formula	symmetry	case	theory	result	measured
NiCoB2	P2_1/m, no. 11	-2.4% uniaxial strain along [001], other dimensions held	DFT (PBE)	density of states within about 0.2 eV of the Fermi energy 0.450 states/eV per atom	-
Sn4AgAuCu4	Pm, no. 6	-	optB88-vdW	density of states within about 0.2 eV of the Fermi energy 0.352 states/eV per atom	-
CuScO2	P4/mmm	-	DFT-LDA	density of states within about 0.2 eV of the Fermi energy 0.290 states/eV per atom; average v_F 5.214 10⁵ m/s	-
BiP	F-43m, no. 216	-	DFT (PBEsol)	density of states within about 0.2 eV of the Fermi energy 0.455 states/eV per atom; relative total energy (R3m phase taken as zero) 353.7 meV atom⁻¹	-
B2 MgAg	-	-	DFT (PBE)	density of states within about 0.2 eV of the Fermi energy 0.288 states/eV per atom; average v_F 12.63 10⁵ m/s; Hill shear modulus 28.72 GPa; VRH Young's modulus 74.97 GPa; stiffness matrix element C11 81.19 GPa; stiffness matrix element C12 55.60 GPa	C11 = 85 GPa, C12 = 56.4 GPa (at 300 K, by ultrasonic pulse-echo, on a single crystal)
AgW3	P2/m, no. 10	-	DFT (PBE)	density of states within about 0.2 eV of the Fermi energy 0.652 states/eV per atom; Hill shear modulus 72.15 GPa; VRH Young's modulus 196.3 GPa; Poisson's ratio ν_H in the Hill approximation 0.360; longitudinal sound speed in the polycrystalline material 4.458 km s⁻¹; polycrystalline shear wave velocity 2.082 km s⁻¹	-
IrO2	P42/mnm	+2% uniaxial strain along [001]	DFT-LDA	density of states within about 0.2 eV of the Fermi energy 0.512 states/eV per atom	-
NbVCB	R3m, no. 160	+3% uniaxial strain along [0001]	r2SCAN+rVV10	density of states within about 0.2 eV of the Fermi energy 0.468 states/eV per atom; average v_F 3.876 10⁵ m/s; strain energy per atom 10.75 meV atom⁻¹; uniaxial stress σ (positive in tension) 11.01 GPa	-
GaInPSb	Pm, no. 6	-	DFT (PBE)	density of states within about 0.2 eV of the Fermi energy 0.072 states/eV per atom	-
ZrHfCo4Si4	C2/m, no. 12	-	DFT (PBE)	density of states within about 0.2 eV of the Fermi energy 0.514 states/eV per atom	-
Cr2Li2CS	P4mm, no. 99	-	DFT (PBEsol)	density of states within about 0.2 eV of the Fermi energy 0.740 states/eV per atom; near-E_F spin polarization -1.84 %; highest spin moment of any atom 0.238 μ_B	-
NiCo2FeB4	Pm, no. 6	+2% biaxial strain in the (010) plane	DFT (PBEsol)	density of states within about 0.2 eV of the Fermi energy 0.340 states/eV per atom	-
TiCoGa5	P4/mmm	+2% uniaxial strain along [001], other dimensions held	DFT (PBE)	density of states within about 0.2 eV of the Fermi energy 0.421 states/eV per atom; strain energy per atom 2.962 meV atom⁻¹; uniaxial stress σ (positive in tension) 3.445 GPa	-
Ti3Hf2C2N3	I4/mmm	-	DFT (PBE)	density of states within about 0.2 eV of the Fermi energy 0.364 states/eV per atom	-
MoNbSe3Te	P3m1, no. 156	-	DFT (PBE)	density of states within about 0.2 eV of the Fermi energy 0.472 states/eV per atom	-
NbTiO4	Cmmm, no. 65	at 4 GPa	DFT (PBEsol)	density of states within about 0.2 eV of the Fermi energy 0.554 states/eV per atom	-